First-principles data

With PBE0@PBE, we obtain for the (100) face of Al2InAs3 (I-4m2) (4.1 Å film) a calculated smallest direct gap of 3.234 eV.

With GGA-PBEsol, we obtain for Ga2NP (P3m1) a density of states within about 0.2 eV of the Fermi level of 0.086 states/eV per atom.

Calculations on Pd2La3 (R-3) with SevenNet-l3i5 (machine-learned potential) yield an elastic constant C44 of 4.53 GPa, a highest zone-centre vibration of the computed cell of 102.2 cm⁻¹, a Poisson's ratio (Hill average) of 0.460, a longitudinal speed of sound in a polycrystal of 2.573 km/s, a transverse speed of sound in a polycrystal of 0.702 km/s and an elastic Debye temperature of 78.26 K.

Calculations on the (110) face of rock-salt titanium nitride (Fm-3m) (9.0 Å film) with GGA-PBEsol yield a work function of 3.15 eV. Experimentally, TiN (Fm-3m) has a work function of 4.5 eV.

Calculations on rock-salt sodium chloride with GGA-PBEsol yield a volume of 22.1 Å³ per atom. Experimentally, it has a volume of 22.43 Å³/atom (298 K, diffraction).

Calculations on Zn2STe (R3m) with Stillinger-Weber (force field) yield a volume of 24.3 Å³ per atom.

Calculations on the (101) face of Fe2CaP2 (I4/mmm) (10.7 Å film) with GGA-PBE (remark: doubtful) yield a surface energy of 1.70 J/m².

Calculations on AlGa2In5Sb8 (Amm2) with PET-OMat-S (machine-learned potential) yield a bulk modulus of 39 GPa.

With GGA-PBE, we obtain for the (11-20) face of IGZO (R3m) (5.0 Å film) an electron affinity of 4.68 eV.

With GGA-PBEsol, we obtain for HfZr3C4 (Pm-3m) a density of states within about 0.4 eV of the Fermi level of 0.159 states/eV per atom and an energy of mixing from ZrC and HfC in the Fm-3m structure of 3.335 meV/atom.

With GGA-PBEsol, we obtain for a neutral Ge interstitial in SnGe3Te4 (Cm) (24-atom cell) a largest shift of a host atom of 0.496 Å.

With GGA-PBE, we obtain for the (010) face of W3Ge2Si4 (C2/m) (6.9 Å film) a calculated band gap of 0.00 eV.

Calculations on Hg2TeO4 (P2/c) with MACE-MPA-0+D3(BJ) (machine-learned potential) yield a shear modulus (Hill average) of 7.81 GPa, a Young's modulus (Hill average) of 21.39 GPa, a highest zone-centre vibration of the computed cell of 770.2 cm⁻¹ and a Poisson's ratio (Hill average) of 0.370.

Calculations on Bi substituting for W (next to 3 S and 3 Te) in WMoS3Te (P3m1) (1 in 6) with optB88-vdW (remark: doubtful: it includes the strain energy of another functional's geometry) yield a substitution energy of 4.35 eV.

With GGA-PBEsol, we obtain for a neutral vacant Al site (site 1 of 3) in AlGaN2 (P3m1) (48-atom cell) (remark: doubtful: the moment doesn't fit the electron count, so bands are partly filled on this k-mesh) a net spin moment of the cell of 2.679 μB and a largest spin moment on one atom of 0.442 μB.

With r²SCAN, we obtain for the (010) face of Ga3PAs2 (Imm2) (17.8 Å film) a calculated band gap of 1.25 eV.